Calculated properties

Task: estimate the DFT-r2SCAN result for α-PbO2-type SnO2 (Pbcn, #60).
Answer: atomic volume 11.9 Å3/atom
In the lab, SnO2 (P42/mnm) shows a volume of 11.91 Å³/atom (diffraction).

Task: estimate the PET-MAD-S 1.6 (machine-learned potential) result for GeSi5C5Sn (P3m1, #156) (pressure: 20 GPa).
Answer: atomic volume 11.5 Å3/atom

Task: estimate the r2SCAN+D3(BJ)-ATM result for ordered GaSb0.125P0.875 (F-43m, #216).
Answer: atomic volume 21.0 Å3/atom

Task: estimate the DFT-r2SCAN result for Ti3MoSi2 (Fmm2).
Answer: atomic volume 15.0 Å3/atom